Simulation summary

At the MS-B86bl level, hexagonal NiCo5Ge3 (P63/mcm) (remark: doubtful: the run may have ended in a false, metastable or unconverged electronic or spin state) shows a net magnetic moment μ of 0.25 μB per atom.
At the M08-SO level, C8H24N6NiO4 (P-1) shows a net magnetic moment μ of 0.05 μB per atom.
According to MS-PBEl, ZrMnGe (P-62m) (spins up-up-down) has a net magnetic moment μ of 0.32 μB per atom.
According to LDA, orthorhombic NaFeF3 (Cmcm) (uniaxially strained by +2% along [010]) has a net magnetic moment μ of 0.80 μB per atom.
At the PBEsol+SOC level, Mn3HgS4 (Pmm2) (remark: not the ground state) shows a net magnetic moment μ of 1.87 μB per atom.
According to HSE06, LiSc2OsO6 (P21/c) (+1% biaxial strain in the (001) plane) has a net magnetic moment μ of 0.30 μB per atom.
According to PBEsol, tetragonal Fe5Pt3 (I-4m2) (under 3 GPa) has a net magnetic moment μ of 1.81 μB per atom.
At the TM level, trigonal WTi2Se6 (P-31m) shows a net magnetic moment μ of 0.20 μB per atom.
At the r2SCAN level, orthorhombic MnCoB2 (Pmc21) (under 2 GPa) shows a net magnetic moment μ of 0.57 μB per atom. Measurements on Co0.5Mn0.5B (alloy, Pnma) at ambient pressure find a saturation moment per atom of 0.4245 μB (VSM).
According to PBEsol, orthorhombic IrCo3Ni (Imm2) (-1% biaxial strain parallel to (010)) has a net magnetic moment μ of 0.00 μB per atom.
At the r2SCAN level, Fe5Pt6Pd (Cmmm) (spins alternating (100) planes) shows a net magnetic moment μ of 0.00 μB per atom.
According to HSE06, Co4Cu3 (I4/mmm) (-1% uniaxial strain along [100]) (remark: doubtful: the cells may be in different spin or electronic states, so their differences needn't come from the stated change) has a net magnetic moment μ of 1.07 μB per atom.